According to SevenNet-l3i5 (machine-learned potential), Ni12AlSi3 (nickel aluminum silicide) (space group P4/mmm) has a shear modulus (Hill average) of 77.60 GPa, a Young's modulus (Hill average) of 206.7 GPa, an elastic constant C11 of 270.3 GPa, an elastic constant C12 of 171.2 GPa, an elastic constant C13 of 172.2 GPa and an elastic constant C33 of 271.3 GPa.
According to DFT-r2SCAN, the (110) surface of CaYAuGe (space group F-43m) (5.0 Å film) has a theoretical smallest direct gap of 0.745 eV.
According to MACE-MPA-0 (machine-learned potential), Hg on the In site (Hg_In) in InGa3Al2As6 (indium gallium aluminum arsenide) (space group P1) (1 in 4) has a substitution energy of 0.87 eV.
According to PET-OMat-S (machine-learned potential), the (010) surface of Y3CoTe (yttrium cobalt telluride) (space group P2_1/m) (5.8 Å film) has a surface energy of 0.85 J/m².
At the DFT-HSE06 level, the (100) surface of intermetallic CuZn2Al (space group Pmmn) (8.6 Å film) (remark: doubtful) shows a density of states within about 0.2 eV of the Fermi level of 0.211 states/eV per atom.
At the PBEsol+DMFT level, a neutral Mn-on-Ti antisite (Mn_Ti) in Ti4MnSe8 (titanium manganese selenide) (space group I-4m2) (26-atom cell) shows a largest lasting moment of a d shell in the paramagnet of 4.315 μB and a largest instantaneous moment of a d shell of 4.379 μB.
According to DFT-r2SCAN, ordered PbS0.8Te0.2 (space group Immm) has a lattice constant a of 4.295 Å, a lattice constant b of 6.130 Å and a lattice constant c of 21.51 Å.
According to r²SCAN+D3(BJ), BaGa2Se4 (barium gallium selenide) (space group Cccm) has a hole mass (harmonic mean over directions) of 0.700 m_e.
At the DFT-PBEsol level, the (0001) surface of BaPb3 (space group R-3m) (5.7 Å film) shows a work function of 2.74 eV.
At the DFT-r2SCAN level, Ca3NiIn3Ge2 (calcium nickel indium germanide) (space group P-62m) shows a formation energy of -0.57 eV per atom.
At the PET-MAD-S 1.6 (machine-learned potential) level, HfZrSbAs (space group P-3m1) (remark: without LO-TO splitting) shows a highest zone-center phonon frequency of 268 cm⁻¹.
At the DD-RSH-CAM level, the neutral O vacancy (Vac_O) (site 1 of 7) in Sr2V2O7 (strontium pyrovanadate) (space group P-1) (44-atom cell) shows a theoretical widest gap near the Fermi level of 5.053 eV, a theoretical gap between filled and empty levels of 5.053 eV, a net spin moment of the cell of 2 μB and a largest spin moment on one atom of 0.800 μB.
According to DFT-PBEsol, Ta2MoN3 (space group P-62m) has a density of states within about 0.2 eV of the Fermi level of 0.657 states/eV per atom, a shear modulus (Hill average) of 142.9 GPa, a Young's modulus (Hill average) of 375.1 GPa, an elastic constant C11 of 483.9 GPa, an elastic constant C12 of 273.9 GPa and an elastic constant C13 of 210.8 GPa.
Experimentally, AgCl (Fm-3m) has a smallest direct gap of 5.1 eV (roughly, at an unstated temperature, from the absorption edge). According to HISS, AgCl (silver(I) chloride) (space group R3m) has a theoretical smallest direct gap of 3.337 eV.
At the DFT-HSE06 level, the neutral In vacancy (V_In) in intermetallic BaAg3In4 (space group P4/mmm) (32-atom cell, from the pure elements) (remark: doubtful: it includes the strain energy of another functional's geometry) shows a formation energy of 1.05 eV.
According to DFT-r2SCAN, the (11-20) surface of HfTi2C2N (space group P3m1) (6.2 Å film) has a mean distance to the nearest neighbour of 2.026 Å, a distance between the film's outermost nuclei of 4.697 Å and a shortest distance between two atoms of 1.965 Å.
At the r²SCAN+D3(BJ) level, Ti2F3Br3 (space group Amm2) shows a formation energy of -2.47 eV per atom.
At the optPBE-vdW level, Au2HgSiSTeSe2 (space group Cm) (remark: doubtful: it relaxed to a cell whose proportions differ from the given one's by over 8%) shows an energy of mixing from Au2HgSiSSe3 and Au2HgSiSTe3 in the Cm structure of 1.651 meV/atom.
In the lab, bulk La3Co (D0_11, Pnma) shows a band gap of 0 eV (a metal, no gap). At the DFT-HSE06 level, the (001) surface of intermetallic La3Co (space group Pnma) (9.7 Å film) shows a theoretical band gap of 0.00 eV.
At the DFT-PBEsol level, intermetallic V6Co5Ir (space group Immm) shows a density of states within about 0.4 eV of the Fermi level of 1.217 states/eV per atom, a spin polarisation near the Fermi level of 28.22 % and a largest spin moment on one atom of 1.334 μB.
At the r²SCAN-L level, PtAu2Cu3 (space group C2/m) shows a density of states within about 0.4 eV of the Fermi level of 0.296 states/eV per atom.
According to DFT-r2SCAN, intermetallic LaCdGa2Al4 (space group P4/mmm) has a density of states within about 0.4 eV of the Fermi level of 0.336 states/eV per atom.
At the HSEsol level, Cu on the Rh site (Cu_Rh) in intermetallic RhPd7 (space group Fm-3m) (1 in 4) shows a density of states within about 0.4 eV of the Fermi level of 0.587 states/eV per atom, a spin polarisation near the Fermi level of -75.88 % and a largest spin moment on one atom of 1.615 μB.
At the BEEF-vdW level, the neutral Ta vacancy (V_Ta) (site 2 of 3) in Ta5NbC6 (tantalum niobium carbide) (space group P-3m1) (48-atom cell, from the pure elements) (remark: doubtful: it includes the strain energy of another functional's geometry) shows a formation energy of 3.92 eV.
According to r²SCAN+D3(BJ)-ATM, the (001) surface of CaZnO2 (calcium zinc oxide) (space group Pnma) (16.0 Å film) has an electron affinity of 4.25 eV.
At the DFT-PBEsol level, intermetallic Ru2CoAl3 (space group P4/mmm) shows a density of states within about 0.2 eV of the Fermi level of 0.663 states/eV per atom, a shear modulus (Hill average) of 116.2 GPa, a Young's modulus (Hill average) of 294.1 GPa, an elastic constant C11 of 325.8 GPa, an elastic constant C12 of 145.9 GPa and an elastic constant C13 of 148.9 GPa.
At the DFT-PBEsol level, the (100) surface of AgCo2NiF8 (silver cobalt nickel fluoride) (space group Cmmm) (9.9 Å film) (remark: not the ground state) shows a surface energy of 0.68 J/m².
According to r²SCAN+D3(BJ), In2NP (space group P3m1) has a theoretical gap between filled and empty levels of 0.000 eV.
According to DFT-r2SCAN, a neutral F vacancy (6-fold site) in Cs2MoF5 (space group P4/mmm) (32-atom cell) (remark: doubtful) has a mean outward shift of the defect site's first shell of neighbours of -0.956 Å and a largest shift of a host atom of 1.054 Å.
At the DFT-PBEsol level, the (010) surface of K2CdSbH (space group P21/m) (4.8 Å film) shows an ionization potential of 3.11 eV.
At the DFT (LDA) level, a neutral Ag interstitial in AgCr4AlS8 (space group F-43m) (28-atom cell) (remark: not the ground state; doubtful: the moment doesn't fit the electron count, so bands are partly filled on this k-mesh) shows a theoretical gap between filled and empty levels of 0.000 eV.
According to DFT-PBEsol, As substituting for Si (site 2 of 3) in V3CoNi2Si3 (space group P3m1) (1 in 12) has a density of states within about 0.4 eV of the Fermi level of 0.862 states/eV per atom, a spin polarisation near the Fermi level of -0.07 %, a net spin moment of the cell of 2.494 μB and a largest spin moment on one atom of 0.525 μB.